- SnS (tin(II) sulfide) [Pnma, no. 62], temperature: 300: HSE06+D3 lattice thermal conductivity along the c axis at 300 K (BTE, HSE06) 2.15 W/m-K [experimental value: thermal conductivity = 2.42 W/(m K) (single crystal, 300 K, light flash and DSC)]
- chalcopyrite copper indium ditelluride, temperature: 300: hybrid DFT (HSE06) lattice thermal conductivity along the c axis at 300 K (BTE, HSE06) 6.99 W/m-K [experimental value: thermal conductivity = 5.5 W/(m K) (polycrystal, 300 K)]
- CsGaS<sub>2</sub>-mC16, temperature: 300: hybrid DFT (HSE06) lattice thermal conductivity along the c axis at 300 K (BTE, HSE06) 3.18 W/m-K
- arsenopyrite-type FeAsTe, temperature: 300: hybrid DFT (HSE06) lattice thermal conductivity along the c axis at 300 K (BTE, HSE06) 24.54 W/m-K
- chalcopyrite BeSiAs<sub>2</sub>, temperature: 300: hybrid DFT (HSE06) lattice thermal conductivity along the c axis at 300 K (BTE, HSE06) 140.33 W/m-K
- Rb<sub>3</sub>LaSb<sub>2</sub>O<sub>6</sub> [P-3m1, no. 164], temperature: 300: hybrid DFT (HSE06) lattice thermal conductivity along the c axis at 300 K (BTE, HSE06) 0.76 W/m-K
- ScInS<sub>3</sub> [Fddd, no. 70], temperature: 300: hybrid DFT (HSE06) lattice thermal conductivity along the c axis at 300 K (BTE, HSE06) 1.27 W/m-K
- CaScO(BO<sub>3</sub>) [Pnma, no. 62], temperature: 300: hybrid DFT (HSE06) lattice thermal conductivity along the c axis at 300 K (BTE, HSE06) 2.92 W/m-K
- AgMgInSe<sub>3</sub> [C222, no. 21], temperature: 300: hybrid DFT (HSE06) lattice thermal conductivity along the c axis at 300 K (BTE, HSE06) 1.72 W/m-K
- α-AgGaO2 [R-3m], temperature: 300: hybrid DFT (HSE06) lattice thermal conductivity along the c axis at 300 K (BTE, HSE06) 28.98 W/m-K
- AgZnGaSe<sub>3</sub> [Cm, no. 8], temperature: 300: hybrid DFT (HSE06) lattice thermal conductivity along the c axis at 300 K (BTE, HSE06) 2.76 W/m-K
- Y<sub>2</sub>Te<sub>3</sub> (yttrium sesquitelluride) [Fddd, no. 70], temperature: 300: hybrid DFT (HSE06) lattice thermal conductivity along the c axis at 300 K (BTE, HSE06) 2.42 W/m-K